Simulation summary

HSE06@PBE run on beta-silicon carbide, biaxial ε∥ = +3%, (110) plane finished: calculated Eg (direct) = 5.272 eV; vs expt.: unstrained SiC (3C, F-43m): smallest direct gap = 6.0 eV (298 K)
DFT-PBEsol run on ScInN2 (P4/nmm) finished: calculated Eg (direct) = 0.540 eV
HSE06@PBE run on LiNO3 (lithium nitrate) (R-3c), biaxial ε∥ = +0.8%, (0001) plane finished: calculated Eg (direct) = 5.591 eV
HSE06+D3(BJ) run on AlBNAs (R3m), biaxial ε∥ = -3%, (0001) plane finished: calculated Eg (direct) = 1.314 eV
DFT-HSE06 run on ordered Ga0.5Al0.5P0.75As0.25 (P3m1) finished: calculated Eg (direct) = 2.208 eV
DFT (LDA) run on 2H-aluminum nitride, biaxial ε∥ = -2%, (0001) plane finished: calculated Eg (direct) = 4.947 eV; vs expt.: unstrained AlN (adamantine, P63mc): band gap = 6.2 eV (300 K)
revPBE run on barium mercury oxide (BaHgO2) (R-3m), -1.5% biaxial strain parallel to (0001), zero out-of-plane strain finished: calculated Eg (direct) = 2.886 eV
WC run on ordered PbS0.5Se0.5 (P3m1) finished: calculated Eg (direct) = 0.945 eV; vs expt.: PbS0.5Se0.5 (alloy, Fm-3m): band gap = 0.33 eV (300 K)
B3LYP run on zinc-blende CdTe (F-43m), +2% biaxial strain in the (001) plane finished: calculated Eg (direct) = 1.699 eV; vs expt.: unstrained CdTe (sphalerite, F-43m): band gap = 1.5 eV (at Γ)
PW91 run on ZnTe (zinc telluride) (F-43m), at 1 GPa finished: calculated Eg (direct) = 1.377 eV; vs expt.: ZnTe (F-43m) at ambient pressure: band gap = 2.26 eV (298 K)
HSE06@PBE run on 1T-tin disulfide, -1.5% [1-100] uniaxial strain finished: calculated Eg (direct) = 2.723 eV; vs expt.: unstrained SnS2 (CdI2 type (C6), P-3m1): smallest direct gap = 2.88 eV (direct transition, optical absorption)
DFT-PBEsol run on half-Heusler lithium zinc phosphide finished: calculated Eg (direct) = 1.642 eV
DFT-PBEsol run on calcite calcium carbonate, +3% [0001] uniaxial strain, lateral dimensions fixed finished: calculated Eg (direct) = 5.058 eV
DFT-PBE run on BN (F-43m) finished: calculated Eg (direct) = 8.855 eV; vs expt.: BN (hexagonal (layered), P63/mmc): smallest direct gap = 6.42 eV (film, 300 K, photocurrent excitation spectroscopy)
DFT-HSE06 run on zinc blende aluminum phosphide (F-43m), applied [110]–[001] shear of +3.6% finished: calculated Eg (direct) = 3.961 eV; vs expt.: unstrained AlP (F-43m): smallest direct gap = 3.62 eV
DFT-HSE06 run on AlBAs2 (R3m) finished: calculated Eg (direct) = 1.335 eV